NbS2 [P6_3mc, no. 186], two-dimensional structure, 3L by DFT (PBEsol) -> average DOS within approximately ±0.2 eV of the Fermi level 0.575 states/eV per atom
Ge-I, (110) surface, 10.2 Å thick hydrogen-passivated film by DFT (PBE) -> EA 3.82 eV
tetragonal SnF2, (001) surface, d_slab = 12.4 Å by MS2 -> computed min. direct gap 4.130 eV
TeS3 [Im-3m, no. 229], Te-site I, sublattice concentration 1/8 by DFT (PBE) -> substitutional energy 0.57 eV
InTe [R3m, no. 160], two-dimensional structure, 2L by DFT (LDA) (remark: doubtful) -> VBM depth below vacuum 5.02 eV
HgMg5Cd6S6Te6 [P31m, no. 157] by DFT (r2SCAN) -> crystal density 4.609 g/cm3, average nearest-neighbour interatomic distance 2.626 angstrom, length of lattice vector a 7.552 angstrom, cell parameter along the c axis 14.26 angstrom, average nearest-neighbor distance around Hg (CN = 4) 2.735 angstrom, average nearest-neighbor distance around Mg (CN = 4) 2.692 angstrom
AlGaSe2, sheet by LAK (remark: doubtful) -> VBM depth below vacuum 6.11 eV
TiHf2S3Se3 [Cm, no. 8], two-dimensional structure, 2L by rev-vdW-DF2 -> EA 5.62 eV
FeZr2 [I4/mcm, no. 140] by DFT (PBEsol) -> average DOS within approximately ±0.4 eV of the Fermi level 1.091 states/eV per atom
rhombohedral perovskite AlBiO3, neutral Al vacancy, 40-atom cell, chemical potentials of the pure elements by DFT (PBEsol) (remark: doubtful) -> ΔEf 10.45 eV
Y2ZnSe4 [Fd-3m], Zr substituting for Y, 25% Zr by DFT (PBEsol) (remark: doubtful) -> total spin magnetic moment of the cell 0.375 Bohr magnetons, largest on-site spin moment 0.136 Bohr magnetons
rutile VO2 [P4_2/mnm, no. 136], (100) surface, d_slab = 6.8 Å by DFT (PBE) -> E_vac − EF 5.49 eV [experiment: VO2 (P21/c): work function 4.81 eV]
Zn2CdMg2O5 [R3m, no. 160] by MACE-MPA-0 (machine-learned potential) -> Hill-averaged shear modulus GH 36.63 GPa, Hill Young's modulus EH 98.54 GPa, elastic stiffness c11 166.9 GPa, elastic stiffness c12 76.15 GPa, elastic stiffness c13 67.88 GPa, elastic stiffness c33 196.7 GPa
NbWSe4 [P-6m2], Sb substituting for W, 1 in 4 by PET-OMAD-S (machine-learned potential) (remark: doubtful: it includes the strain energy of another functional's geometry) -> substitutional energy 3.75 eV
zinc-blende SiGe, (110) surface, 15.8 Å thick hydrogen-passivated film by PBE+rVV10L -> VBM depth below vacuum 4.48 eV
GaInSeTe, neutral Se vacancy in a sheet, simulation box of 36 atoms by r²SCAN+rVV10 (remark: doubtful) -> VBM depth below vacuum 5.16 eV
HfSSe [P2_1/m, no. 11], two-dimensional structure, 2L by PBE+D3(BJ) (remark: doubtful: the result may have an error that comes from the set-up or the analysis) -> me* 0.38 m₀
TiS2, two-dimensional structure by DFT (PBE) -> VBM depth below vacuum 5.78 eV
GaTaAs [C2, no. 5], (001) surface, d_slab = 11.3 Å by DFT (LDA) -> E_vac − EF 4.29 eV
Sn4Se3S5, sheet by RPBE+D3 (remark: doubtful) -> EA 5.13 eV
Pb8AuAg [C222, no. 21] by DFT (PBEsol) -> volume 28.2 Å3/atom
C49 TiSi2, (001) surface, d_slab = 7.2 Å by DFT (PBE) -> E_vac − EF 4.43 eV [experiment: TiSi2 (Fddd): work function 3.95 eV]
MoW2Si6 [C222, no. 21], (001) surface, d_slab = 19.8 Å by DFT (r2SCAN) -> E_vac − EF 4.12 eV
Ge2SeTe [Cm, no. 8], (010) surface, d_slab = 6.1 Å by DFT (r2SCAN) -> EA 4.29 eV
B20 NiSi [P2_13, no. 198] by DFT (PBEsol) -> volume 11.2 Å3/atom [experiment: NiSi (Pnma): volume 12.09 Å³/atom (diffraction)]
LaYAg2W4O16 [C2] by DFT (PBEsol) -> me* 1.29 m₀
Nb3S4 [P63/m], neutral He interstitial, 28-atom cell by DFT (r2SCAN) -> average DOS within approximately ±0.4 eV of the Fermi level 0.401 states/eV per atom
ZnBaOS [Cmcm, no. 63] by DFT (r2SCAN) -> length of lattice vector a 3.954 angstrom, unit-cell parameter b 12.90 angstrom, cell parameter along the c axis 6.125 angstrom [experiment: a = 3.962, b = 12.854, c = 6.117 Å (240 K, diffraction, on the paper's own axes)]
Rh4Ru3 [C2/m, no. 12], (100) surface, d_slab = 13.4 Å by DFT (LDA) (remark: doubtful: it includes the strain energy of another functional's geometry) -> surface energy σ 3.37 J/m2
MnCdTe2 [P-3m1, no. 164] by DFT (LDA) -> volume 23.9 Å3/atom
Ni2Cu [P-3m1] by DFT (LDA) -> average DOS within approximately ±0.2 eV of the Fermi level 1.429 states/eV per atom, avg. Fermi velocity vF 2.344 10⁵ m/s, spin polarization P close to the Fermi level -68.49 %, largest on-site spin moment 0.441 Bohr magnetons
3R-CaSi2 [R-3m], (11-20) surface, 5.7 Å film by DFT (r2SCAN) -> surface energy σ 1.11 J/m2